Simulation summary

Calculations on Cu4Mg4NiO9 in Imm2 with HSE06 hybrid DFT yield a computed VBM–CBM gap of 3.26 eV. Calculations on RbTaMoO₆ in Ima2 with r2SCAN meta-GGA yield a computed VBM–CBM gap of 3.10 eV. With r2SCAN meta-GGA, we obtain for sodium antimonite in C2/c a computed VBM–CBM gap of 2.09 eV. Calculations on Rh₄In₁₂H in Cmmm (no spin) with r2SCAN+rVV10 yield a computed VBM–CBM gap of 0.00 eV. With HSE06 hybrid DFT, we obtain for Sr₃P₂O in P4/mbm a computed VBM–CBM gap of 1.10 eV. Calculations on tellurium trioxide in R3̄c with r2SCAN meta-GGA yield a computed VBM–CBM gap of 1.96 eV. In experiments on it, the band gap is 3.1 eV (reanalysis of a published diffuse reflectance spectrum). Calculations on Cu5Ga3Te6I2 in I-43m with HSE06 hybrid DFT yield a computed VBM–CBM gap of 1.51 eV. Calculations on Mg4Cd10SnTe16 in Cm with r2SCAN+rVV10 yield a computed VBM–CBM gap of 0.80 eV. With HSE06 hybrid DFT, we obtain for LiBiIn4Al4F30 in P-1 a computed VBM–CBM gap of 3.96 eV. With HSEsol, we obtain for LiCaAlN₂ in P2/m a computed VBM–CBM gap of 2.66 eV. Calculations on Sn₂GeS₃ in Pnma with HSE06 hybrid DFT yield a computed VBM–CBM gap of 1.25 eV. Calculations on InMo₃S₃ in P6₃/m with r2SCAN+rVV10 yield a computed VBM–CBM gap of 0.00 eV.